Calculated properties

Sc6In2N (space group Fm-3m) by LDA (remark: doubtful: it includes the strain energy of another functional's geometry) → formation energy from the elements -0.9 eV atom⁻¹
magnesium aluminum sulfide (Mg3Al2S6) (space group R3), constrained to the Mg3Al2Se6 lattice by PBEsol → arithmetic mean of the Voigt and Reuss shear moduli 19.52 GPa, isotropic Young's modulus in the Voigt–Reuss–Hill (VRH) scheme 46.93 GPa, second-order elastic constant C11 54.23 GPa, second-order elastic constant C12 14.44 GPa, second-order elastic constant C13 10.50 GPa
Ni-Ag-Cu compound Ni2AgCu5 (space group C2/m), ε_biax = -2% in the (010) plane by PBEsol → spin polarization near EF -7.38 %, max. atomic spin moment ms 0.116 μB, direction-averaged in-plane stress σip (positive for tension) -5.574 GPa
cobalt boride (Co2B) (space group I4/mcm), at 7.5 GPa by HSE06 → mean atomic volume 8 Å^3/atom [experimental value: Co2B (I4/mcm) at ambient pressure: volume = 8.85 Å³/atom (diffraction)]